Simulation summary

- orthorhombic yttrium manganate [Pnma, #62], gap: HSE06, wavelength: 589, thickness: 500: r2SCAN+U with independent particles and HSE06's gap, at long wavelengths zero-frequency IPA refractive index n(0) 2.23, static birefringence Δn (IPA) 0.128; vs expt.: YMnO3 (hexagonal, P63cm): refractive index 4 (far infrared, 15 to 50 cm-1, far-infrared transmission)
- MnCo4GaAl4 [R-3m, #166]: DFT-r2SCAN density 6.51 g/cm^3, energy relative to competing phases 97 meV per atom, cohesive energy per atom 4.31 eV per atom, DOS(E_F) 0.25 per eV per atom
- Gd8O8Br3 [C2/m, #12]: r2SCAN+rVV10 V/N 19.8 Å³/atom
- YFeNiGeSi [Imm2, #44], double counting: fixed, kelvin: 600: PBEsol+DMFT at 600 K with a fixed double counting, paramagnetic gap in the paramagnetic DMFT spectral function 0.0 eV, m*/m_band (DMFT) 1.9, DMFT Sommerfeld coefficient C_el/T per formula unit 19.8 mJ/(mol K²), max. long-lived local moment m_z (DMFT, PM phase) 0.9 μB, largest single-axis instantaneous local moment from dynamical mean-field theory 1.90 μB
- Na2CrO3 [Cmc21]: r2SCAN+U formation enthalpy -2.01 eV per atom
- K2V2HCl5 [Amm2, #38]: r2SCAN+rVV10 calculated band gap 2.59 eV
- cubic perovskite sodium trifluoroberyllate: DFT-r2SCAN G-modulus 61.3 GPa, elastic modulus (E) 156 GPa
- titanium(IV) oxide [Fd-3m, #227]: DFT-HSE06 V/N 23.9 Å³/atom; vs expt.: TiO2 (P42/mnm): volume 10.39 Å³/atom (300 K, diffraction)